DFT results

When Ge5SiN8 [R-3m] is calculated with GGA-PBE, the E_form is -0.07 eV per atom.
When Cs5Sr2As3 [I4/mmm] is calculated with r²SCANh, the calculated energy gap is 0.81 eV.
When Ni8CoFe3 [Pmmm, no. 47] (-2.25% isotropic strain within the (100) plane) is calculated with MACE-MPA-0 (machine-learned potential), the E(ε) − E(0) is 11.05 meV atom⁻¹ and the average of the two in-plane principal stresses (tension taken as positive) is -7.468 GPa.
When Al5Nb [P6_322, no. 182] is calculated with PET-OMat-S (machine-learned potential), the bulk elastic modulus is 105 GPa.
When diopside (calcium magnesium metasilicate) (uniaxially strained by -0.75% along [010]) is calculated with PET-OMat-S (machine-learned potential), the cell volume per atom is 11.4 Å³ per atom. In experiments on unstrained CaMgSi2O6 (C2/c), the volume is 10.98 Å³/atom (diffraction).
We ran MACE-MPA-0 (machine-learned potential) on VTi3O8 [Cm, no. 8] (-1% isotropic strain within the (001) plane) and found that its E(ε) − E(0) is 1.002 meV atom⁻¹ and its average of the two in-plane principal stresses (tension taken as positive) is -1.148 GPa.
When alpha-SnCN2H5I3 [Amm2, no. 38] (uniaxially strained by +1.5% along [010]) is calculated with r²SCAN, the cell volume per atom is 21.6 Å³ per atom. Experimentally, unstrained SnCN2H5I3 (Amm2) has a volume of 21.13 Å³/atom (340 K, diffraction).
When AlIn2As3 [Pm, no. 6] (uniaxially strained by -2.4% along [100]) is calculated with r²SCAN, the longest In bond length in the first coordination shell is 2.646 Å and the average transverse strain is 0.655 %.
We ran SevenNet-l3i5 (machine-learned potential) on Al4P3N [P-43m] and found that its softest optical mode frequency at q = 0 (negative if unstable) is 144.4 1/cm.
When chalcopyrite ZnSnAs2 [I-42d] is calculated with GGA-PBE, the E − E(P3m1) is -47.20 meV atom⁻¹.
We ran SevenNet-l3i5 (machine-learned potential) on Zn2Mg5O7 [I4/mmm, no. 139] (uniaxially strained by -1.2% along [001]) and found that its cell volume per atom is 9.8 Å³ per atom.
When a sheet of Sn2SSe3 is calculated with SevenNet-0 (machine-learned potential), the E_form is -0.38 eV per atom.
We ran GGA-PBE on Si2CGe [P-4m2, no. 115] (+2% isotropic strain within the (001) plane) and found that its out-of-plane strain ε_⊥ for the (001) orientation is -1.678 %.
We ran GGA-PBEsol on WNb2VC4 [Pmm2, no. 25] and found that its crystal density is 9.260 g/cm³, its average nearest-neighbor distance is 2.187 Å, its a is 2.812 Å, its unit cell dimension b is 2.938 Å, its c is 10.17 Å and its average distance from the V site to its 6 nearest neighbors is 2.157 Å.
When ordered Ga0.2Al0.8As [R3m, no. 160] (uniaxially strained by -1.2% along [0001]) is calculated with PET-OMat-S (machine-learned potential), the cell volume per atom is 23.4 Å³ per atom.
When ordered Sn0.25Si0.75O2 [C2/m, no. 12] (+2% isotropic strain within the (010) plane) is calculated with GGA-PBEsol, the a is 8.748 Å, the unit cell dimension b is 5.620 Å, the c is 4.446 Å, the crystal density is 5.031 g/cm³, the average nearest-neighbor distance is 1.805 Å and the shortest O–X distance (X in the first shell) is 1.764 Å.
When alpha-PbO2-type tin dioxide is calculated with GLLB-SC (remark: doubtful), the hole eff. mass (directional harmonic avg.) is 1.738 m₀.
We ran GGA-PBEsol on ordered NaTa0.5Nb0.5O3 [Fm-3m, no. 225] (uniaxially strained by +2% along [110]) and found that its E(ε) − E(0) is 3.462 meV atom⁻¹ and its σ (uniaxial, tension positive) is 4.731 GPa.
When TiW4 [R-3m, no. 166] is calculated with EAM (force field), the stiffness matrix element C44 is 117.4 GPa, the Poisson's ratio (Voigt–Reuss–Hill average) is 0.275, the polycrystalline longitudinal sound velocity is 5.050 km s⁻¹, the shear sound speed (polycrystalline) is 2.812 km s⁻¹ and the Debye temperature (elastic) is 368.1 K.
We ran GGA-PBE on a two-dimensional crystal of ordered TiSe1.5S0.5 (+4.5% equibiaxial in-plane strain) and found that its E(ε) − E(0) is 39.55 meV atom⁻¹ and its average in-plane stress (tensile positive) is 3.727 N/m.
When Ta3HfC4 [C2/m, no. 12] (-2% isotropic strain within the (100) plane) is calculated with GGA-PBEsol, the D(E) averaged from about 0.2 eV below to about 0.2 eV above E_F is 0.272 states/eV per atom, the E(ε) − E(0) is 18.79 meV atom⁻¹ and the average of the two in-plane principal stresses (tension taken as positive) is -13.64 GPa.
We ran LAK on ReMnS4 [P2/m, no. 10] and found that its net spin moment is 0.16 μB/atom.
When Zn3SeTe2 [P3m1] is calculated with Stillinger-Weber (force field), the arithmetic mean of the Voigt and Reuss shear moduli is 28.28 GPa, the aggregate Young's modulus Y (VRH) is 74.70 GPa, the stiffness matrix element C11 is 114.5 GPa, the stiffness matrix element C12 is 54.15 GPa, the stiffness matrix element C13 is 45.31 GPa and the stiffness matrix element C33 is 107.4 GPa.
When CaHBr [P4/nmm] (+1% biaxial strain in the (001) plane) is calculated with r²SCAN+D3(BJ), the softest optical mode frequency at q = 0 (negative if unstable) is 86.16 1/cm.